La2NiAs2 (I4/mmm) by GGA-PBEsol (remark: without LO-TO splitting) => highest phonon wavenumber at q = 0 (without LO–TO splitting) 341 cm-1
Mo2Ru3 (I4/mmm) by GGA-PBEsol => out-of-plane (c-axis) ρλ product 9.624 10⁻¹⁶ Ω m²
Nb10AgAu (C2/m) by GGA-PBEsol => lowest optical phonon frequency at Γ (imaginary shown as negative) 34.10 cm-1
Sn3Ge2C (I-4m2) by r²SCAN => cell volume per atom 24.1 Å^3/atom
Si2GeC (P-4m2) by LAK => cell volume per atom 15.6 Å^3/atom
Mg2SnO4 (C2/m) by r²SCAN => mass density 4.352 g/cc, mean NN distance 1.974 Å, lattice parameter a 10.98 Å, length of lattice vector b 3.289 Å, c lattice constant 5.140 Å, conventional unit cell angle β 108.0 degrees; vs measured: Mg2SnO4 (Fd-3m): density 4.74 g/cm³
PtSi (Cmcm) by r2SCAN-L => N(E) within ~0.2 eV of E_F 0.317 states/eV per atom, average band velocity magnitude at E_F 5.339 10⁵ m/s
La2Cu2GeSi (P4mm) by PET-MAD-S 1.6 (machine-learned potential) => Voigt–Reuss–Hill shear modulus 34.33 GPa, aggregate Young's modulus Y (VRH) 85.62 GPa, elastic stiffness c11 106.2 GPa, elastic stiffness c12 28.00 GPa, elastic stiffness c13 37.61 GPa, elastic stiffness c33 89.38 GPa
SrCaCd (P4/nmm) by HSEsol => theoretical band gap 0.00 eV
CdZn3O4 (R-3m) by HSE06 => theoretical minimum direct band gap 1.944 eV; vs measured: CdZn3O4 (alloy, P63mc): band gap 2.46 eV (film, near-band-edge luminescence)
LaPO4 (I41/a) by GGA-PBEsol => formation energy -3.05 eV atom⁻¹; vs measured: LaPO4 (P21/c): formation enthalpy -1994 kJ/mol, or -3.445 eV/atom (powder, 298 K, oxide melt solution calorimetry)
L21 MnCo2Sn, +3% uniaxial strain along [110], other dimensions held by HSE06 => theoretical band gap 0.00 eV